Cu2Mg (Fd-3m) | r²SCAN | isotropic modulus of rigidity: 41.0 GPa | orientation-averaged Young's modulus: 109 GPa | isotropic transverse contraction ratio: 0.326 | c11: 147 GPa | c12: 82.6 GPa | c13: 82.6 GPa; vs measured: shear modulus = 36 GPa (Voigt average from measured stiffnesses), C11 = 123 GPa, C12 = 71.7 GPa
rhombohedral germanium(II) telluride | r2SCAN+rVV10 | isotropic modulus of rigidity: 28.6 GPa | orientation-averaged Young's modulus: 68.2 GPa | isotropic transverse contraction ratio: 0.193 | c11: 101 GPa | c12: 19.3 GPa | c13: 20.7 GPa; vs measured: shear modulus = 20 GPa (resonant ultrasound spectroscopy at room temperature), Young's modulus = 50.9 GPa (resonant ultrasound spectroscopy at room temperature), Poisson's ratio = 0.27 (resonant ultrasound spectroscopy at room temperature)